1. In3Al2PSb4 (space group C2), +3% biaxial strain in the (001) plane, other dimensions held: GW (G0W0 from r2SCAN) calculated Eg (direct) 0.705 eV
2. T-yttrium orthoniobate, +2% biaxial strain in (001), no Poisson relaxation: hybrid DFT (HSE06) calculated Eg (direct) 5.531 eV, median ħω of optical transitions 9.681 eV [measured: unstrained YNbO4 (C2/c): optical gap 4.3 eV (luminescence excitation spectrum)]
3. scheelite-type calcium molybdenum oxide, under +2.25% shear between [110] and [001]: evGW0@r2SCAN calculated Eg (direct) 6.097 eV [measured: unstrained CaMoO4 (tetragonal scheelite, I41/a): band gap 4.5 eV (single crystal, optical absorption)]
4. LiO2Br (space group P42/ncm, No. 138), +2.4% biaxial strain in (001), no Poisson relaxation: HSE06+D3 calculated Eg (direct) 3.329 eV
5. CdZn7O8 (space group P3m1, No. 156), biaxial ε∥ = -1%, (11-20) plane: hybrid DFT (HSE06) calculated Eg (direct) 1.722 eV, energy relative to the unstrained structure 1.560 meV per atom, average in-plane normal stress (+ tensile, − compressive) -1.860 GPa
6. Mg4ZnSeTe4 (space group Cm, No. 8), biaxial ε∥ = +1.5%, (001) plane: hybrid DFT (HSE06) calculated Eg (direct) 2.834 eV, hole eff. mass (directional harmonic avg.) 0.427 mₑ, energy relative to the unstrained structure 2.418 meV per atom, average in-plane normal stress (+ tensile, − compressive) 0.821 GPa
7. Mg2Cd8S6TeSe3 (space group Pm, No. 6): GW (G0W0 from r2SCAN) calculated Eg (direct) 2.003 eV
8. barium indium oxide (space group Ima2, No. 46), ε_[010] = +2%, uniaxial: DSH calculated Eg (direct) 3.123 eV [measured: Ba2In2O5 (Ima2): optical gap 2.94 eV (at an unstated temperature, by diffuse reflectance spectroscopy, on a polycrystal)]
9. NaLiZnS2 (space group P3m1, No. 156): TPSSh calculated Eg (direct) 2.814 eV [measured: NaLiZnS2 (alloy, P-3m1): band gap 3.41 eV (UV-Vis transmission)]
10. CH4P2Se (space group P21212, No. 18), at 0.5 GPa: r2SCAN+D3(BJ) calculated Eg (direct) 1.210 eV
11. Pb3GeTeSSe2 (space group C2/m, No. 12), cell parameters taken from Pb3SnTeSSe2: hybrid DFT (HSE06) calculated Eg (direct) 0.935 eV
12. scheelite strontium tungsten oxide, biaxial ε∥ = -1.2%, (110) plane: DFT (PBEsol) calculated Eg (direct) 4.330 eV
13. Cd4Zn4Se7Te (space group P3m1, No. 156), under +6.75% shear between [11-20] and [0001]: hybrid DFT (HSE06) calculated Eg (direct) 0.728 eV, energy relative to the unstrained structure 6.259 meV per atom, shearing stress 1.095 GPa
14. Mo3S5Se (space group P3m1, No. 156): TASK calculated Eg (direct) 1.238 eV
15. scheelite lutetium vanadate: DFT (r2SCAN) calculated Eg (direct) 2.902 eV [measured: LuVO4 (I41/amd): band gap 3.76 eV (optical absorption)]
16. In2Ga3N5 (space group Cm, No. 8): hybrid DFT (HSE06) calculated Eg (direct) 1.665 eV [measured: In2Ga3N5 (alloy, P63mc): band gap 2.05 eV (film, optical transmission)]
17. Ba2HfOS3 (space group Immm, No. 71): DFT (r2SCAN) calculated Eg (direct) 2.033 eV
18. Li2TaBiO6 (space group R3), +4.5% shear strain between [0001] and [11-20]: DD-RSH-CAM calculated Eg (direct) 3.886 eV, median ħω of optical transitions 8.524 eV
19. LiNCO (space group R3m, No. 160): DFT (PBEsol) calculated Eg (direct) 4.840 eV
20. Al6BAs7 (space group R3m, No. 160), biaxial ε∥ = +0.75%, (0001) plane: hybrid DFT (HSE06) calculated Eg (direct) 1.070 eV, energy relative to the unstrained structure 1.449 meV per atom, average in-plane normal stress (+ tensile, − compressive) 1.280 GPa
21. KGaPbS4 (space group I-4, No. 82): hybrid DFT (HSE06) calculated Eg (direct) 2.749 eV, hole eff. mass (directional harmonic avg.) 1.366 mₑ
22. Cd3Al2Se6 (space group R3, No. 146): GW (G0W0 from r2SCAN) calculated Eg (direct) 2.735 eV
23. CaBi2TiO6 (space group P-6m2), on the lattice of CaBi2HfO6: DFT (PBEsol) (remark: doubtful: the gap is so narrow that the bands may be crossed or inverted) calculated Eg (direct) 0.146 eV
24. 6H-zinc(II) sulfide (space group P63mc, No. 186), biaxial ε∥ = +2%, (10-10) plane: hybrid DFT (HSE06) calculated Eg (direct) 3.092 eV, energy relative to the unstrained structure 5.946 meV per atom, average in-plane normal stress (+ tensile, − compressive) 2.635 GPa [measured: unstrained ZnS (6H, P63mc): band gap 3.84 eV]